At the DFT (PBEsol) level, CrTiCSi (R3m) (uniaxially strained by -3% along [0001]) shows a density of states within about 0.2 eV of the Fermi level of 0.863 states/eV per atom, a mean Fermi velocity of 2.356 10⁵ m/s, an energy relative to the unstrained cell of 7.385 meV/atom and a uniaxial stress, positive in tension of -6.728 GPa.
At the DFT (PBE) level, InP₂N₃ (Cm) shows a density of 4.067 g/cm³, a mean distance to the nearest neighbour of 1.765 Å, a lattice constant a of 4.925 Å, a lattice constant b of 8.640 Å, a lattice constant c of 4.839 Å and a β of the conventional cell of 119.8 °.
At the DFT (PBE) level, a sheet of Bi2SeTe2 (+2% uniaxial strain in its plane, at right angles to a shortest lattice vector) shows a mean distance to the nearest neighbour of 3.046 Å, a height between the outermost atoms of 7.379 Å, a shortest distance from Bi to its first shell of neighbours of 2.903 Å, a longest distance from Bi to its first shell of neighbours of 3.288 Å and a transverse strain in the plane of -0.508 %.
According to optB86b-vdW, WTiSi₄ (F222) has an energy of formation of -0.42 eV/atom.
According to DFT (PBE), Al₂In₃Y₂N₇ (R3m) (remark: doubtful) has a mean electron mass of 0.39 m_e.
According to r2SCAN+D4, ordered Cd₀.₂Hg₀.₈Se (I4̄m2) has a volume of 29.2 Å³/atom.
At the DFT-LDA level, IrWO₄ (Cmmm) (uniaxial strain ∥ [010]: -2.4%, transverse dimensions constant) shows a computed band gap of 0.00 eV.
According to PBE+D3(BJ), MoSeS (P6̄m2) (+1.5% equibiaxial strain in (0001)) has a computed smallest direct gap of 1.274 eV.
At the optB86b-vdW level, Mo3ReS8 (Pmm2) (-3% biaxial strain in the (010) plane) shows a density of states within about 0.4 eV of the Fermi level of 0.218 states/eV per atom.
At the DFT (PBE) level, an atomically thin sheet of ordered VOCl₀.₅Br₀.₅ (isotropic in-plane strain of +2.4%) shows a net moment of 0.67 μB/atom.
At the DFT (r2SCAN) level, B1 ScN shows a volume of 11.5 Å³/atom. In the lab, it shows a volume of 10.94 Å³/atom (diffraction).
According to DFT-LDA, FeMn₂AuO₄ (Pmmm) has an energy of formation of -0.90 eV/atom.